Computed values

MgPb₂ZnS₄ (space group I-4, #82), at p = 4 GPa
functional: HSE06
theoretical min. direct gap: 2.220 eV

CrAu₂ (space group I4/mmm, #139), +2.4% strain along the [001] axis, no transverse cell relaxation
functional: HSE06
average DOS within approximately ±0.4 eV of the Fermi level: 0.268 states/eV per atom
largest single-site spin moment (m_max): 3.955 μ_B

InGaAs₂ (space group P3m1, #156), with the lattice vectors of InGaP₂
functional: optB88-vdW
remark: without LO-TO splitting
ω_max(Γ): 274 cm-1

LaTaN2O (space group Fmmm), -1.5% biaxial strain in the (001) plane
functional: PBE0
theoretical band-gap energy: 2.4 eV
measured: unstrained LaTaN2O (alloy, C2/m): band gap 1.9 eV (optical measurement)

Ru₃Cu₄Co (space group Amm2, #38), with the lattice vectors of Ru₃Rh₄Co
functional: LDA
average DOS within approximately ±0.2 eV of the Fermi level: 1.391 states/eV per atom
spin polarisation near the Fermi level: -1.02 %
largest single-site spin moment (m_max): 1.387 μ_B

Hg₄SSe₂Te (space group Pmm2, #25)
functional: revPBE0
remark: doubtful: it includes the strain energy of another functional's geometry
energy relative to the P-4m2 ordering: 1.638 meV/atom

V2MoZrN4 (space group P-6m2)
functional: HSE06
theoretical band-gap energy: 0.0 eV

NiAg₂CuSn₂ (space group Immm, #71)
functional: PBEsol
heat of formation: 0.0 eV per atom

BaHgSi (space group P63/mmc)
functional: r2SCAN
C33: 65.03 GPa
C44: 28.26 GPa
Poisson's ratio νH in the Hill approximation: 0.230
longitudinal wave speed cL in a polycrystal: 3.571 km s⁻¹
polycrystalline transverse sound velocity: 2.116 km s⁻¹
Debye temperature ΘD from the average sound velocity: 225.3 K

RbCaH3 (space group Pm-3m)
functional: HSE03
theoretical min. direct gap: 4.216 eV
hole eff. mass (directional harmonic avg.): 1.780 mₑ

SnSi₅C₆ (space group P-4m2, #115)
functional: r2SCAN
unit cell dimension a: 3.154 Å
lattice parameter c: 13.47 Å
calculated density: 4.104 g cm⁻³
nearest-neighbor distance averaged over all atoms: 1.917 Å

Pb2RuTaO6 (space group P4/mmm)
functional: rMS-RPBEl
average DOS within approximately ±0.2 eV of the Fermi level: 0.228 states/eV per atom
spin polarisation near the Fermi level: -87.42 %
largest single-site spin moment (m_max): 0.761 μ_B